When TaZrC2 in R-3m, rhombohedral is calculated with r2SCAN, the mean atomic volume is 12.0 Å³ per atom.
We ran r2SCANh on CrSn7O16 in C2 and found that its mean atomic volume is 11.4 Å³ per atom.
We ran OFR2 on Mg6GaSn2 in Immm and found that its mean atomic volume is 24.1 Å³ per atom.
We ran r2SCAN+U on MgV4O10 in P-1 and found that its mean atomic volume is 12.2 Å³ per atom.
We ran HSE06 on CdAg2SiSeS3 in Pc, monoclinic and found that its mean atomic volume is 23.4 Å³ per atom.
We ran r2SCAN+rVV10 on C3O6N8 in P21212 and found that its mean atomic volume is 11.8 Å³ per atom. As measured, it has a volume of 12.33 Å³/atom (130 K, diffraction).
When Al2Ba3Si2 in Immm, orthorhombic is calculated with r2SCAN, the mean atomic volume is 31.6 Å³ per atom. In the lab, it shows a volume of 29.86 Å³/atom (diffraction).
When Pb3SrS4 in Pm-3m, cubic is calculated with r2SCAN+rVV10, the mean atomic volume is 26.4 Å³ per atom.
When cubic sodium selenoantimonate is calculated with r2SCAN+rVV10, the mean atomic volume is 25.5 Å³ per atom. In experiments on it, the volume is 26.38 Å³/atom (diffraction).
We ran r2SCAN on PdSb2O6 in P-31m, trigonal and found that its mean atomic volume is 12.3 Å³ per atom.
When Ba3Ti3O12B2 in P-62m, hexagonal is calculated with HSE06, the mean atomic volume is 12.7 Å³ per atom. In experiments on it, the volume is 13.03 Å³/atom (diffraction).
We ran r2SCAN on Y2Si3 in Imm2 and found that its mean atomic volume is 21.5 Å³ per atom.